Computed values

PbGe11Si2 [R3m]; r²SCAN; volume: 24 Å³/atom
InNi2Co [P4/mmm]; PET-OMat-S (machine-learned potential); volume: 13 Å³/atom
Y3La5Sb8 [R-3m], +1.5% biaxial strain in the (0001) plane; PBEsol; volume: 32 Å³/atom
Ir2CoPdSi2 [P3m1], -1% biaxial strain in the (0001) plane; PET-OMat-S (machine-learned potential); volume: 13 Å³/atom
SnTi2 [P6_3/mmc], +2.4% biaxial strain in the (10-10) plane; PET-OMat-S (machine-learned potential); volume: 19 Å³/atom [experiment: unstrained SnTi2 (P63/mmc): volume = 17.81 Å³/atom (diffraction)]
TaLu2YO7 [Cmcm], +2.25% biaxial strain in the (001) plane; r²SCAN; volume: 13 Å³/atom
MgB2Te4 [I4/m]; PBEsol; volume: 25 Å³/atom
CoLaSi2 [Cmcm]; PBEsol; volume: 17 Å³/atom
PtCu8 [I4/mmm]; GFN1-xTB (tight binding); volume: 14 Å³/atom
In3PAsSb [Pm]; PBEsol; volume: 29 Å³/atom
TaSrAsO6 [P312]; MACE-MPA-0 (machine-learned potential); volume: 14 Å³/atom
Ir4Fe [R-3m]; MACE-MPA-0 (machine-learned potential); volume: 14 Å³/atom
Ta [Fm-3m]; PBEsol; volume: 18 Å³/atom [experiment: Ta (P-421m): volume = 18.34 Å³/atom (diffraction)]
In2Al2PAs3 [Cmm2]; HSE06; volume: 25 Å³/atom
Sn2NiAuCu [P3m1]; LDA; volume: 17 Å³/atom
GaNi2Mg [Pm-3m]; r2SCAN+rVV10; volume: 13 Å³/atom
Cr [Im-3m], -1% biaxial strain in the (001) plane; PET-MAD-S 1.6 (machine-learned potential); volume: 11 Å³/atom [experiment: unstrained Cr (Im-3m): volume = 11.99 Å³/atom (diffraction)]
Hg3BeTe4 [I-42m]; LDA; volume: 30 Å³/atom
RuSc2LiO6 [C2/m]; SevenNet-l3i5 (machine-learned potential); volume: 12 Å³/atom
Al3Ru4Mo [P4/mmm]; LAK; volume: 14 Å³/atom
CuFeBr2I2 [P1], +1% biaxial strain in the (010) plane; HSE06; volume: 37 Å³/atom
ordered SnS0.2Te0.8 [R-3m], at 8 GPa; PBEsol; volume: 26 Å³/atom
BiSbTe2O7 [C2]; MACE-MPA-0 (machine-learned potential); volume: 18 Å³/atom
ordered Mg0.5Hg0.5Te [Aem2]; PBEsol; volume: 34 Å³/atom
B7As3Sb4 [R3], -1.2% biaxial strain in the (0001) plane; PET-OMat-S (machine-learned potential); volume: 16 Å³/atom
MoV2O6 [P-31m], +1.2% biaxial strain in the (0001) plane; PBEsol; volume: 10 Å³/atom
Ga2Ti6O [Fm-3m]; MACE-MPA-0 (machine-learned potential); volume: 15 Å³/atom
fluorite-type PtSn2 [Fm-3m], +1.5% biaxial strain in the (111) plane; optB88-vdW; volume: 24 Å³/atom [experiment: unstrained PtSn2 (Fm-3m): volume = 22.25 Å³/atom (diffraction)]
InNiAuAg [P3m1]; HSE06; volume: 17 Å³/atom
Sc9Al3N2 [P-3m1], at 12 GPa; r²SCAN; volume: 17 Å³/atom
Na2TaVS4 [P-6m2]; MACE-MPA-0 (machine-learned potential); volume: 18 Å³/atom
WNiBa2O6 [Fm-3m]; r²SCAN; volume: 13 Å³/atom [experiment: volume = 13.11 Å³/atom (diffraction)]